rev-vdW-DF2 gives Bi1 Ge2 Sb3 Te8 (Pm) a lattice constant a of 7.457 Å, a lattice constant b of 4.294 Å, a lattice constant c of 14.04 Å, a density of 6.534 g/cm³, a mean distance to the nearest neighbour of 2.984 Å and a β of the conventional cell of 100.3 °. PBE gives Pb2SnTiO6 (P4mm) a density of 7.635 g/cm³, a mean distance to the nearest neighbour of 2.059 Å, a lattice constant a of 3.876 Å, a lattice constant c of 9.802 Å and a mean distance from the Sn site to its 5 nearest neighbours of 2.053 Å. PET-OMat-S (machine-learned potential) gives infinite-layer CaCoO2 (P4/mmm) (ε_[100] = +2%, uniaxial) a volume of 12 Å³/atom. PBEsol predicts that Ge1 In1 Sb1 Se4 (I-4m2) (same cell size and shape as GeBiSbSe4) (remark: doubtful) has a density of states within about 0.2 eV of the Fermi level of 0.158 states/eV per atom. r²SCAN+rVV10 predicts that ordered W0.5Mo0.5S0.5Se1.5 (P3m1) has a hole mass (harmonic mean over directions) of 0.856 m_e. PBEsol predicts that Ge3Si3N8 (P-6) (+1% biaxial strain in the (0001) plane) has a theoretical band gap of 3.0 eV. PBEsol+U predicts that Fe1 I1 P1 (Pmn2_1) (ε_[010] = +1%, uniaxial) has a volume of 18 Å³/atom. PBE predicts that C1 Hf2 N1 (C2/m) (C2/m-type ordering) has an energy of formation of -1.2 eV/atom. PBE gives Al1 In2 N4 Sb1 (I-4) an energy of formation of 0.0 eV/atom. PBE predicts that ordered InP0.5As0.5 (Pmn2_1) (ε_[100] = -1%, uniaxial) has a volume of 28 Å³/atom. SevenNet-l3i5 (machine-learned potential) gives CdGeAs2 (Pmn21) a volume of 27 Å³/atom. PET-OMat-S (machine-learned potential) gives Cr1 O4 V1 Zn1 (Imma) a volume of 11 Å³/atom. Measurements on unstrained NaF (Fm-3m) find a band gap of 11.5 eV (approximate). GW (G₀W₀@PBE) predicts that rock-salt NaF (Fm-3m) (-1% uniaxial strain along [110]) has a theoretical band gap of 10.4 eV. PBE+D3(BJ) gives hexagonal ZnIn2S4 (P6_3mc) (-3% strain along [1-100], no Poisson relaxation) a lowest optical phonon at the zone centre (negative if imaginary) of 16.48 cm⁻¹. As measured, SiO2 (P41212) at ambient pressure has a volume of 14.36 Å³/atom (301 K, diffraction). Vashishta (force field) gives α-cristobalite SiO2 (P4_12_12) (at p = 3 GPa) a volume of 12 Å³/atom. PBE predicts that Ge1 Te4 V2 (I-4m2) has a density of states within about 0.2 eV of the Fermi level of 0.582 states/eV per atom, a spin polarisation near the Fermi level of 93.13 % and a largest spin moment on one atom of 2.624 μB.